Calculated properties

When CaF2 (calcium difluoride) (space group Fm-3m) (+2% (001) biaxial strain) is calculated with DFT-PBE (remark: without LO-TO splitting), the highest optical phonon frequency at Γ is 311 cm-1. As measured, unstrained CaF2 (fluorite, Fm-3m) has a highest zone-centre phonon of 323 cm⁻¹ (single crystal, 300 K, Raman spectroscopy).
We ran DFT-r2SCAN on AgCoO2 (silver cobaltite) (space group R-3m) (uniaxially strained by +1.5% along [0001], zero transverse strain) and found that its energy relative to the unstrained structure is 3.109 meV per atom and its uniaxial stress (+ tensile, − compressive) is 5.971 GPa.
We ran DFT-PBE on Si5C3 (space group P-43m) (remark: doubtful: it includes the strain energy of another functional's geometry) and found that its formation enthalpy is 0.2 eV per atom.
When Cd4Pb2S5Te (space group P3m1) is calculated with HSE03, the calculated bandgap is 1.4 eV.
When MgTi2P2O10 (space group P21/c) is calculated with DFT-PBE, the hole effective mass (harmonic mean over directions) is 2.760 m₀.
We ran PBEsol+D3(BJ) on RbCaInP2 (space group P-4m2) (+1.2% (001) biaxial strain) and found that its calculated direct band gap is 1.010 eV.
We ran DFT (LDA) on WSnS4 (space group Pmn21) (remark: doubtful: it includes the strain energy of another functional's geometry) and found that its formation enthalpy is -0.5 eV per atom.
We ran DFT-r2SCAN on HfZr3N4 (space group Pm-3m) and found that its D(E) averaged from about 0.2 eV below to about 0.2 eV above EF is 0.319 states/eV per atom, its Hill-averaged shear modulus GH is 163.2 GPa, its Young's modulus (Voigt–Reuss–Hill average) is 407.8 GPa, its elastic modulus C11 is 585.5 GPa, its elastic modulus C12 is 113.7 GPa and its elastic modulus C44 is 127.1 GPa.
When Hf2TiMoSi4 (space group Pm) (+2% biaxial strain in the (001) plane, other dimensions held) is calculated with DFT-r2SCAN, the D(E) averaged from about 0.2 eV below to about 0.2 eV above EF is 0.507 states/eV per atom and the average in-plane stress (tensile positive) is 7.459 GPa.
When Y2ScInN4 (space group C2/m) (+2.4% uniaxial strain along [001], other dimensions held) is calculated with r2SCAN0, the calculated bandgap is 2.9 eV.
We ran DFT-r2SCAN on In6WO12 (space group R-3) (under uniaxial strain of +0.5% in the [1-100] direction) and found that its lattice constant c is 8.961 angstrom, its ρ is 7.493 g/cm3, its average nearest-neighbor distance ⟨dNN⟩ is 2.026 angstrom, its d_min(O–first shell) is 1.930 angstrom, its maximum first-shell O–neighbour separation r_max is 2.256 angstrom and its mean transverse strain ε_trans is -0.166 %. When unstrained In6WO12 (R-3) is measured, a = 9.472, c = 8.939 Å (diffraction).
We ran GLLB-SC on CdZnS2 (space group P3m1) (under uniaxial strain of +3% in the [11-20] direction) and found that its calculated bandgap is 2.5 eV.
We ran PET-MAD-S 1.6 (machine-learned potential) on LiMgF3 (space group Cmcm) and found that its lowest optical-branch frequency at the BZ center (negative for an imaginary mode) is -124.4 cm-1.
When rutile magnesium difluoride (space group P42/mnm) (+1.6% biaxial strain in (001), no Poisson relaxation) is calculated with DFT-PBE, the energy relative to the unstrained structure is 2.786 meV per atom and the average in-plane stress (tensile positive) is 3.084 GPa.
We ran DFT-PBEsol on ZrSiO4 (zirconium(IV) silicate) (space group P63mc) (remark: doubtful) and found that its d_min(Si–first shell) is 1.625 angstrom and its maximum first-shell Si–neighbour separation r_max is 1.625 angstrom.
We ran DFT-PBEsol on Ta4Mo2RuCo (space group R-3m) (+2% (0001) biaxial strain) and found that its calculated bandgap is 0.0 eV.
We ran DFT (LDA) on CoNiSi2P2 (space group R3m) and found that its volume is 13 Å^3/atom.
When a nanosheet of Bi3Sb3SeS2Te6 (biaxially strained in plane by -1.6%) is calculated with DFT-PBEsol (remark: doubtful), the E_vac − E_VBM is 4.8 eV.
We ran MACE-MPA-0 (machine-learned potential) on Li5MoNAs2 (space group P4/mmm) and found that its elastic modulus C44 is 36.02 GPa.
We ran DFT-PBEsol on a nanosheet of TbLaTe6 (biaxially strained in plane by -0.8%) (remark: doubtful) and found that its work function φ is 4.8 eV.
We ran WC on CsInCl2 (space group Cmcm) (sheared by +3% between the [100] and [001] axes) and found that its calculated direct band gap is 1.932 eV.
We ran DFT-r2SCAN on cubic lead(II) titanate (relaxed from Pm-3m) and found that its formation enthalpy is -2.6 eV per atom. In experiments on PbTiO3 (distorted CaTiO3 type, P4mm), the formation enthalpy is -286.5 kcal/mol (298 K).
When BaLaFeTiO6 (space group F-43m) is calculated with MACE-MPA-0 (machine-learned potential), the volume is 13 Å^3/atom.
We ran PBEsol+D3(BJ) on GaInAsSb (space group Pmm2) (remark: doubtful: it includes the strain energy of another functional's geometry) and found that its formation enthalpy is 0.0 eV per atom.